Pt3Ni (P4/mmm); HSE06 (remark: doubtful: it includes the strain energy of another functional's geometry); E_form -0.23 eV per atom
Ba4PtNi (C2/m); HSE06; atomic volume 45.3 Å3/atom
C2H12B2N2 (P21/c); rVV10; atomic volume 7.2 Å3/atom; vs experiment: volume = 7.55 Å³/atom (100 K, diffraction)
double perovskite strontium aluminum tantalate, -1% uniaxial strain along [110]; r2SCAN; median ħω of optical transitions 9.798 eV; energy relative to the unstrained structure 1.234 meV atom⁻¹; uniaxial tensile stress (negative in compression) -3.127 GPa
KNaBeGeCl6 (R3); PET-MAD-S 1.6+D3(BJ) (machine-learned potential); E_form -1.67 eV per atom
BaSr2Cu4 (Immm); LDA (remark: doubtful: it includes the strain energy of another functional's geometry); E_form 0.08 eV per atom
ordered Mg0.8Hg0.2Te (R-3m); LDA; D(E) averaged from about 0.2 eV below to about 0.2 eV above EF 0.277 states/eV per atom
cubic perovskite KYbF3 (Pm-3m); PBEsol; bulk modulus K 67 GPa
Sn5SiGe6 (P3m1); HSE06; D(E) averaged from about 0.4 eV below to about 0.4 eV above EF 0.034 states/eV per atom
carbon diselenide (Pnma), at 2 GPa; B1WC; calculated bandgap energy 2.56 eV
NpOs2Si2 (I4/mmm); PBEsol; mass density 13.78 g/cm^3; mean NN distance 2.536 angstrom; unit cell dimension a 4.109 angstrom; c lattice constant 9.620 angstrom; average nearest-neighbor distance at the 4-coordinate Os site 2.384 angstrom
CuGaCl3Br (P1); HSE06+BSE; binding energy E_bind of the lowest momentum-direct exciton 0.791 eV; first bright exciton energy EX 2.964 eV; refractive index at 589 nm including excitonic effects 1.981